Relaxed structures from a DFT study of Ag on Hf's site in HfZrO4 (Cmmm)

They can include metastable forms and reference structures, such as a clean host or a free molecule. Learned potentials proposed many of the starting structures, and made any amorphous part.

A periodic cell (AgHf11O48Zr12, charge -2, net moment 1 μB), relaxed in DD-RSH-CAM:
72
Lattice="6.855 -6.8707 0 -6.855 -6.8707 0 0 0 -9.7154" pbc="T T T"
O -1.329 -10.301 -9.714
O 1.343 -10.301 -9.714
Zr 0.007 -10.313 -8.084
O -3.428 -8.985 -8.103
O 3.441 -8.985 -8.103
O 0.008 -8.174 -8.094
Zr -3.448 -6.871 -8.112
Zr 3.461 -6.871 -8.112
O 0.007 -5.541 -8.1
O -3.432 -4.757 -8.092
O 3.446 -4.757 -8.092
Zr 0.007 -3.398 -8.105
O 0.007 -1.378 -8
O 0.007 -12.244 -7.809
Hf -3.417 -10.298 -6.477
Hf 3.431 -10.298 -6.477
Hf -6.848 -6.865 -6.502
O -4.733 -6.889 -6.473
O -2.09 -6.873 -6.476
Hf 0.007 -6.867 -6.482
O 2.103 -6.873 -6.475
O 4.747 -6.889 -6.474
O -1.331 -3.465 -6.478
O 1.345 -3.465 -6.478
O -1.343 -10.215 -6.447
O 1.358 -10.216 -6.446
O 0.007 -12.398 -4.854
Zr 0.007 -10.322 -4.859
O 0.007 -8.194 -4.856
Zr -3.41 -6.875 -4.86
Zr 3.424 -6.875 -4.861
O 0.007 -5.555 -4.865
O -3.45 -4.767 -4.872
O 3.465 -4.767 -4.872
Zr 0.007 -3.426 -4.862
O 0.007 -1.352 -4.867
O -3.451 -8.983 -4.849
O 3.464 -8.983 -4.849
O -1.343 -3.534 -3.274
O 1.357 -3.534 -3.274
O -1.331 -10.285 -3.243
O 1.345 -10.285 -3.243
O -4.733 -6.861 -3.248
O -2.089 -6.877 -3.246
Hf 0.007 -6.882 -3.238
O 2.103 -6.877 -3.246
O 4.746 -6.861 -3.247
Hf -3.417 -3.452 -3.244
Hf 3.431 -3.452 -3.244
Hf 0.007 -0.014 -3.22
O 0.007 -1.505 -1.911
O 0.007 -12.372 -1.721
Zr 0.007 -10.352 -1.616
O -3.432 -8.992 -1.629
O 3.446 -8.992 -1.629
O 0.007 -8.208 -1.621
Zr -3.448 -6.879 -1.609
Zr 3.462 -6.879 -1.608
O 0.007 -5.575 -1.626
O -3.427 -4.765 -1.618
O 3.442 -4.765 -1.618
Zr 0.007 -3.435 -1.636
Hf -3.42 -10.31 -0.003
Ag -6.846 -6.875 -0.002
O -4.683 -6.875 -0.003
O -2.084 -6.875 -0.003
Hf 0.007 -6.875 -0.003
O 2.098 -6.875 -0.003
O 4.699 -6.875 -0.003
Hf -3.42 -3.44 -0.003
O -1.329 -3.448 -0.007
O 1.343 -3.448 -0.007

A periodic cell (AgHf11O48Zr12, charge -3), relaxed in DD-RSH-CAM with forces of up to 0.24 eV/Å left:
72
Lattice="6.855 -6.8707 0 -6.855 -6.8707 0 0 0 -9.7154" pbc="T T T"
Zr 0.001 -10.321 -8.088
O -3.433 -8.991 -8.093
O 3.434 -8.991 -8.093
O 0.001 -8.182 -8.09
Zr -3.439 -6.873 -8.119
Zr 3.442 -6.873 -8.121
O 0.001 -5.562 -8.089
O -3.433 -4.755 -8.094
O 3.435 -4.755 -8.093
Zr 0 -3.42 -8.089
O 0 -12.24 -7.807
O 0.002 -1.501 -7.811
O -4.73 -6.874 -6.474
O -2.087 -6.873 -6.456
Hf 0.001 -6.872 -6.475
O 2.09 -6.872 -6.458
O 4.73 -6.874 -6.475
Hf -3.427 -3.439 -6.474
Hf 3.429 -3.438 -6.474
Hf 0 0 -6.513
O -1.351 -10.213 -6.449
O 1.352 -10.214 -6.45
O -1.351 -3.528 -6.45
O 1.353 -3.529 -6.45
O 0 -12.393 -4.858
Zr 0.001 -10.327 -4.858
O -3.477 -8.982 -4.858
O 3.477 -8.982 -4.858
O 0.002 -8.191 -4.858
Zr -3.419 -6.873 -4.858
Zr 3.42 -6.873 -4.857
O 0.001 -5.553 -4.858
O -3.476 -4.764 -4.858
O 3.477 -4.764 -4.858
Zr 0 -3.419 -4.858
O 0.001 -1.352 -4.858
O -1.351 -10.213 -3.267
O 1.352 -10.214 -3.266
O -2.087 -6.873 -3.26
O 2.089 -6.873 -3.259
O -1.351 -3.528 -3.266
O 1.352 -3.529 -3.266
O -4.73 -6.874 -3.242
Hf 0.001 -6.872 -3.241
O 4.731 -6.874 -3.241
Hf -3.427 -3.438 -3.241
Hf 3.429 -3.438 -3.241
Hf 0.001 -0.001 -3.203
O 0 -12.24 -1.909
O 0 -1.501 -1.905
Zr 0.001 -10.321 -1.628
O -3.433 -8.991 -1.623
O 3.434 -8.991 -1.623
O 0.001 -8.182 -1.627
Zr -3.439 -6.873 -1.598
Zr 3.442 -6.873 -1.595
O 0.001 -5.562 -1.627
O -3.433 -4.755 -1.622
O 3.435 -4.756 -1.623
Zr 0.001 -3.42 -1.627
Ag 0.001 -13.72 0
O -1.338 -10.289 0
O 1.339 -10.29 0
O -4.583 -6.875 -0.001
O -2.055 -6.873 0
Hf 0 -6.87 -0.001
O 2.056 -6.872 -0.001
O 4.587 -6.876 -0.001
O -1.338 -3.455 0
O 1.34 -3.455 0
Hf -3.427 -3.438 -0.001
Hf 3.429 -3.438 -0.001

A periodic cell (AgHf11O48Zr12, charge -1), relaxed in DD-RSH-CAM with forces of up to 0.21 eV/Å left:
72
Lattice="6.855 -6.8707 0 -6.855 -6.8707 0 0 0 -9.7154" pbc="T T T"
O -0.005 -1.256 -8.17
Zr -0.006 -10.292 -8.084
O -3.441 -8.973 -8.115
O 3.428 -8.973 -8.116
O -0.007 -8.156 -8.103
Zr -3.47 -6.864 -8.106
Zr 3.457 -6.864 -8.105
O -0.006 -5.519 -8.112
O -3.452 -4.754 -8.094
O 3.439 -4.753 -8.095
Zr -0.006 -3.412 -8.136
O -0.01 -12.225 -7.803
Hf -0.007 -13.699 -6.498
Hf -3.427 -10.282 -6.484
Hf 3.414 -10.282 -6.485
O -4.756 -6.896 -6.477
O -2.111 -6.869 -6.494
Hf -0.007 -6.867 -6.485
O 2.097 -6.868 -6.494
O 4.744 -6.897 -6.476
O -1.335 -3.408 -6.515
O 1.322 -3.408 -6.514
O -1.352 -10.202 -6.44
O 1.339 -10.204 -6.441
O -0.006 -12.398 -4.861
O -0.007 -8.189 -4.855
Zr -3.426 -6.87 -4.866
Zr 3.411 -6.87 -4.866
O -0.006 -5.551 -4.878
O -3.453 -4.763 -4.888
O 3.438 -4.763 -4.888
Zr -0.007 -3.423 -4.883
O -0.006 -1.342 -4.871
Zr -0.006 -10.319 -4.849
O -3.453 -8.978 -4.845
O 3.438 -8.978 -4.845
O -4.757 -6.846 -3.256
O 4.743 -6.843 -3.258
O -1.353 -3.538 -3.293
O 1.339 -3.536 -3.291
O -1.335 -10.332 -3.218
O 1.322 -10.332 -3.218
O -2.111 -6.872 -3.239
Hf -0.006 -6.874 -3.247
O 2.097 -6.872 -3.239
Hf -3.427 -3.458 -3.248
Hf 3.414 -3.459 -3.248
Hf -0.006 -0.042 -3.235
O -0.012 -1.515 -1.928
Zr -0.007 -3.448 -1.651
O -0.007 -12.484 -1.563
Zr -0.006 -10.329 -1.599
O -3.452 -8.986 -1.638
O 3.44 -8.987 -1.638
O -0.006 -8.222 -1.621
Zr -3.468 -6.876 -1.627
Zr 3.459 -6.877 -1.628
O -0.008 -5.585 -1.629
O -3.441 -4.768 -1.618
O 3.428 -4.768 -1.617
O -1.341 -10.294 0
O 1.327 -10.295 0.001
Hf 3.421 -10.306 -0.009
O -4.794 -6.87 -0.008
O -2.126 -6.87 -0.009
Hf -0.005 -6.87 -0.009
O 2.114 -6.87 -0.009
O 4.779 -6.87 -0.009
Ag 6.849 -6.87 -0.009
O -1.341 -3.447 -0.017
O 1.328 -3.446 -0.019
Hf 3.421 -3.435 -0.009

A periodic cell (AgHf11O48Zr12, charge +1), relaxed in HSE06:
72
Lattice="6.855 -6.8707 0 -6.855 -6.8707 0 0 0 -9.7154" pbc="T T T"
O 0.003 -12.462 -8.162
O 0.003 -1.298 -8.163
Zr 0.005 -10.29 -8.111
O -3.422 -8.984 -8.095
O 3.433 -8.984 -8.095
O 0.005 -8.208 -8.098
Zr -3.436 -6.88 -8.077
Zr 3.448 -6.88 -8.077
O 0.005 -5.552 -8.099
O -3.422 -4.777 -8.095
O 3.433 -4.777 -8.095
Zr 0.005 -3.471 -8.109
O -1.321 -10.349 -6.487
O 1.331 -10.348 -6.487
O -4.766 -6.88 -6.47
O -2.094 -6.88 -6.489
Hf 0.005 -6.88 -6.468
O 2.105 -6.88 -6.489
O 4.777 -6.88 -6.469
Hf -3.422 -3.445 -6.479
O -1.322 -3.411 -6.486
O 1.332 -3.412 -6.486
Hf 3.433 -3.445 -6.479
Hf 0.005 -0.01 -6.476
O 0.005 -12.431 -4.858
Zr 0.005 -10.327 -4.858
O -3.404 -8.984 -4.858
O 3.414 -8.984 -4.857
O 0.005 -8.211 -4.858
Zr -3.421 -6.88 -4.857
Zr 3.432 -6.88 -4.858
O 0.005 -5.55 -4.858
O -3.404 -4.777 -4.858
O 3.415 -4.776 -4.857
Zr 0.005 -3.434 -4.858
O 0.005 -1.33 -4.858
O -1.321 -10.348 -3.228
O 1.331 -10.349 -3.228
O -4.766 -6.88 -3.246
O -2.094 -6.88 -3.226
Hf 0.005 -6.88 -3.248
O 2.104 -6.88 -3.226
O 4.776 -6.88 -3.245
Hf -3.422 -3.445 -3.237
O -1.321 -3.412 -3.229
O 1.332 -3.412 -3.229
Hf 3.433 -3.445 -3.236
Hf 0.005 -0.01 -3.239
O 0.007 -12.462 -1.553
Zr 0.005 -10.29 -1.604
O -3.422 -8.984 -1.62
O 3.432 -8.984 -1.62
O 0.005 -8.208 -1.617
Zr -3.437 -6.88 -1.638
Zr 3.447 -6.88 -1.637
O 0.005 -5.552 -1.616
O -3.422 -4.777 -1.62
O 3.432 -4.777 -1.62
Zr 0.005 -3.471 -1.606
O 0.007 -1.298 -1.552
O -1.327 -10.301 0
O 1.337 -10.301 0.001
O -4.837 -6.88 0.001
O -2.12 -6.88 0
Hf 0.005 -6.881 0
O 2.131 -6.88 0.001
O 4.847 -6.88 -0.001
O -1.326 -3.459 0
O 1.336 -3.459 0.001
Hf -3.422 -3.445 0
Hf 3.433 -3.445 0
Ag 0.005 -0.008 0

A periodic cell (AgHf11O48Zr12, charge +1), relaxed in DD-RSH-CAM:
72
Lattice="6.855 -6.8707 0 -6.855 -6.8707 0 0 0 -9.7154" pbc="T T T"
O 0.005 -12.467 -8.169
O 0.002 -1.294 -8.169
Zr 0.005 -10.288 -8.112
O -3.424 -8.986 -8.096
O 3.436 -8.985 -8.096
O 0.005 -8.205 -8.099
Zr -3.437 -6.88 -8.076
Zr 3.449 -6.88 -8.076
O 0.005 -5.555 -8.099
O -3.425 -4.775 -8.096
O 3.435 -4.775 -8.096
Zr 0.005 -3.472 -8.113
O -1.316 -10.347 -6.487
O 1.326 -10.345 -6.487
O -4.762 -6.881 -6.47
O -2.1 -6.88 -6.489
Hf 0.005 -6.88 -6.47
O 2.11 -6.881 -6.49
O 4.773 -6.88 -6.469
Hf -3.422 -3.445 -6.479
O -1.316 -3.415 -6.487
O 1.326 -3.415 -6.488
Hf 3.433 -3.445 -6.479
Hf 0.006 -0.009 -6.479
O 0.006 -12.437 -4.857
Zr 0.005 -10.326 -4.858
O -3.404 -8.987 -4.858
O 3.415 -8.987 -4.857
O 0.005 -8.209 -4.858
Zr -3.421 -6.881 -4.857
Zr 3.431 -6.88 -4.858
O 0.006 -5.552 -4.858
O -3.405 -4.773 -4.858
O 3.414 -4.774 -4.857
Zr 0.006 -3.435 -4.858
O 0.005 -1.324 -4.858
O -1.316 -10.346 -3.228
O 1.327 -10.346 -3.228
O -4.762 -6.881 -3.246
O -2.1 -6.88 -3.225
Hf 0.005 -6.88 -3.245
O 2.11 -6.881 -3.226
O 4.773 -6.88 -3.245
Hf -3.422 -3.445 -3.236
O -1.316 -3.415 -3.228
O 1.326 -3.414 -3.228
Hf 3.433 -3.445 -3.236
Hf 0.005 -0.009 -3.236
Zr 0.006 -10.288 -1.603
O -3.424 -8.985 -1.619
O 3.436 -8.985 -1.619
O 0.005 -8.205 -1.616
Zr -3.438 -6.88 -1.639
Zr 3.448 -6.88 -1.639
O 0.006 -5.555 -1.616
O -3.426 -4.775 -1.619
O 3.435 -4.775 -1.619
Zr 0.005 -3.473 -1.602
O 0.008 -12.467 -1.546
O 0.006 -1.294 -1.546
O -1.322 -10.298 0
O 1.333 -10.296 0.001
O -4.843 -6.881 0.001
O -2.129 -6.88 0
Hf 0.005 -6.88 0
O 2.14 -6.881 0.001
O 4.853 -6.879 -0.001
O -1.323 -3.464 0
O 1.333 -3.463 0.001
Hf -3.422 -3.445 0
Hf 3.433 -3.445 0
Ag 0.005 -0.01 0

A periodic cell (AgHf11O48Zr12, charge +1), relaxed in DD-RSH-CAM with forces of up to 0.15 eV/Å left:
72
Lattice="6.855 -6.8707 0 -6.855 -6.8707 0 0 0 -9.7154" pbc="T T T"
O 0.004 -12.433 -8.081
Zr 0.005 -10.256 -8.108
O -3.43 -8.987 -8.097
O 3.439 -8.987 -8.097
O 0.006 -8.198 -8.1
Zr -3.456 -6.88 -8.081
Zr 3.466 -6.88 -8.082
O 0.005 -5.562 -8.099
O -3.43 -4.774 -8.097
O 3.44 -4.774 -8.097
Zr 0.005 -3.505 -8.111
O 0.006 -1.328 -8.08
O -1.316 -10.33 -6.485
O 1.326 -10.331 -6.485
O -4.762 -6.88 -6.456
O -2.096 -6.88 -6.496
Hf 0.005 -6.881 -6.466
O 2.107 -6.88 -6.496
O 4.773 -6.881 -6.456
Hf -3.422 -3.445 -6.48
O -1.315 -3.43 -6.487
O 1.325 -3.43 -6.487
Hf 3.432 -3.445 -6.48
Hf 0.005 -0.009 -6.453
O 0.005 -12.427 -4.858
Zr 0.005 -10.317 -4.857
O -3.407 -8.989 -4.857
O 3.417 -8.989 -4.858
O 0.005 -8.205 -4.857
Zr -3.406 -6.88 -4.858
Zr 3.417 -6.88 -4.857
O 0.005 -5.555 -4.858
O -3.405 -4.771 -4.857
O 3.416 -4.772 -4.858
Zr 0.005 -3.444 -4.858
O 0.005 -1.333 -4.858
O -4.762 -6.88 -3.26
O 4.773 -6.881 -3.259
Hf 0.005 -0.009 -3.262
O -1.316 -10.331 -3.23
O 1.327 -10.331 -3.23
O -2.097 -6.88 -3.219
Hf 0.005 -6.881 -3.249
O 2.107 -6.88 -3.219
Hf -3.422 -3.445 -3.234
O -1.315 -3.43 -3.229
O 1.325 -3.43 -3.228
Hf 3.433 -3.445 -3.235
O 0.005 -12.432 -1.634
Zr 0.005 -10.256 -1.608
O -3.43 -8.987 -1.618
O 3.44 -8.987 -1.618
O 0.005 -8.198 -1.615
Zr -3.456 -6.88 -1.634
Zr 3.466 -6.88 -1.634
O 0.005 -5.562 -1.616
O -3.429 -4.774 -1.618
O 3.441 -4.773 -1.618
Zr 0.005 -3.504 -1.604
O 0.006 -1.328 -1.635
O -1.318 -10.292 0
O 1.328 -10.293 0
O -4.845 -6.879 0
O -2.129 -6.881 0
Hf 0.005 -6.88 0
O 2.139 -6.88 0
O 4.855 -6.881 0
O -1.32 -3.468 0
O 1.331 -3.469 0
Hf -3.423 -3.445 0
Hf 3.433 -3.445 0
Ag 0.005 -0.01 0

A periodic cell (AgHf11O48Zr12, atomic moments summing to 0.9 μB), relaxed in r2SCAN:
72
Lattice="6.855 -6.8707 0 -6.855 -6.8707 0 0 0 -9.7154" pbc="T T T"
Hf -3.42 -10.31 -9.71
Ag -6.849 -6.875 -9.709
O -4.787 -6.875 -9.711
O -2.094 -6.875 -9.712
Hf 0.006 -6.874 -9.71
O 2.106 -6.874 -9.71
O 4.8 -6.875 -9.712
Hf -3.422 -3.439 -9.71
O -1.341 -3.448 -9.706
O 1.354 -3.447 -9.704
O 0.005 -12.452 -8.13
Zr 0.006 -10.306 -8.109
O -3.423 -8.992 -8.083
O 3.435 -8.992 -8.083
O 0.006 -8.205 -8.093
Zr -3.442 -6.878 -8.084
Zr 3.456 -6.879 -8.083
O 0.006 -5.57 -8.093
O -3.417 -4.765 -8.096
O 3.43 -4.765 -8.096
Zr 0.006 -3.453 -8.089
O -0.001 -1.397 -7.968
O -1.336 -10.342 -6.486
O 1.348 -10.34 -6.486
O -4.766 -6.855 -6.462
O -2.076 -6.876 -6.481
Hf 0.006 -6.872 -6.469
O 2.089 -6.875 -6.482
O 4.778 -6.854 -6.46
Hf -3.419 -3.452 -6.473
O -1.343 -3.47 -6.458
O 1.355 -3.471 -6.46
Hf 3.431 -3.453 -6.473
Hf 0.006 -0.009 -6.477
Zr 0.005 -10.319 -4.857
O -3.418 -8.987 -4.865
O 3.431 -8.987 -4.864
O 0.007 -8.195 -4.858
Zr -3.412 -6.875 -4.854
Zr 3.425 -6.874 -4.853
O 0.006 -1.329 -4.866
O 0.005 -12.421 -4.841
O 0.005 -5.554 -4.847
O -3.418 -4.763 -4.841
O 3.429 -4.763 -4.84
Zr 0.007 -3.428 -4.847
Hf -3.418 -10.297 -3.232
O -1.343 -10.278 -3.246
O 1.355 -10.279 -3.247
Hf 3.431 -10.298 -3.232
Hf -6.849 -6.867 -3.231
O -4.765 -6.897 -3.246
O -2.076 -6.873 -3.224
Hf 0.007 -6.875 -3.236
O 2.089 -6.874 -3.225
O 4.778 -6.896 -3.244
O -1.335 -3.408 -3.219
O 1.347 -3.406 -3.219
O 0.014 -12.352 -1.739
Zr 0.007 -10.295 -1.617
O -3.419 -8.984 -1.61
O 3.431 -8.985 -1.611
O 0.007 -8.178 -1.613
Zr -3.444 -6.871 -1.623
Zr 3.455 -6.871 -1.622
O 0.006 -5.541 -1.611
O -3.423 -4.758 -1.621
O 3.435 -4.757 -1.622
Zr 0.007 -3.438 -1.592
O 0.008 -1.291 -1.569
O -1.34 -10.301 -0.001
O 1.352 -10.299 0.001
